Calculated properties

At the r2SCAN+rVV10 level, CsSnCl3 (space group R3c) shows a calculated E_g^dir of 3.04 eV. Measurements on CsSnCl3 (cubic perovskite, Pm-3m) find a band gap of 2.83 eV (powder, 300 K, UV-visible diffuse reflectance).